We ran DFT-PBEsol on Co2CuSn (Amm2, No. 38) and found that its volume is 12.7 Å³/atom.

We ran PET-MAD-S 1.6 (machine-learned potential) on GeSe2 (I-42d) and found that its volume is 28.1 Å³/atom.

We ran DFT-HSE06 on Sr2Sb2O4BrCl (P-1, No. 2) ((2+2) SL) and found that its volume is 22.2 Å³/atom.

We ran DFT-r2SCAN on TaNb5 (P-3m1) and found that its volume is 18.0 Å³/atom.

We ran MACE-MPA-0 (machine-learned potential) on Ti3Sn (Pmmn) and found that its volume is 17.9 Å³/atom.

We ran DFT-PBEsol on CuPtAl3 (P2/c, No. 13) ((2+2) SL) and found that its volume is 15.3 Å³/atom.

When Rh10SnPb (Cmmm, No. 65) ((2+2) SL) is calculated with PET-OMat-S (machine-learned potential), the volume is 15.3 Å³/atom.

When CrMoP2 (P-3m1, No. 164) ((1+1) SL) is calculated with r²SCAN-L, the volume is 13.5 Å³/atom.

In experiments on TiCo2Sn (Fm-3m), the volume is 14.02 Å³/atom (diffraction). We ran DFT-PBEsol on Heusler TiCo2Sn and found that its volume is 13.5 Å³/atom.

We ran DFT-r2SCAN on Hf2Ni8AgHg (P-4m2, No. 115) ((1+1) SL) and found that its volume is 13.0 Å³/atom.

When LaZr2Pd2 (I4/mmm) is calculated with DFT-PBEsol, the volume is 22.8 Å³/atom.

When Mo3Rh (Pm-3n) is calculated with DFT-PBEsol, the volume is 14.9 Å³/atom.

We ran DFT-PBEsol on LaYNi2Au (Amm2, No. 38) ((3+3) SL) and found that its volume is 19.5 Å³/atom.

When ScCu2 (Imma) is calculated with DFT-r2SCAN, the volume is 15.3 Å³/atom.

We ran PET-MAD-S 1.6 (machine-learned potential) on BaAuSn (Pnma, No. 62) and found that its volume is 28.9 Å³/atom.

When Zr4Mn (I4/m, No. 87) is calculated with DFT-r2SCAN, the volume is 20.5 Å³/atom.

We ran DFT-r2SCAN on Cu2AlGaS4 (I-4, No. 82) ((1+1) SL) and found that its volume is 18.5 Å³/atom.

We ran PET-OMat-S (machine-learned potential) on GdRuPd (Imma, No. 74) and found that its volume is 18.6 Å³/atom.

We ran DFT-PBEsol on Pd3CuIn (C2/c, No. 15) and found that its volume is 14.9 Å³/atom.

When Ta3Te (Pm-3n, No. 223) is calculated with N12, the volume is 17.8 Å³/atom.

We ran EAM (force field) on Zr2Co2Pd (Immm, No. 71) and found that its volume is 16.5 Å³/atom.

We ran SevenNet-l3i5 (machine-learned potential) on Mg4La6GaSn (Cmmm) (1 + 1 superlattice) and found that its volume is 30.5 Å³/atom.

We ran DFT-HSE06 on zinc-blende GeC (F-43m) and found that its volume is 11.9 Å³/atom.

We ran DFT-r2SCAN on Pd4Al3Ga3 (P2/m, No. 10) ((1+1) SL) and found that its volume is 16.0 Å³/atom.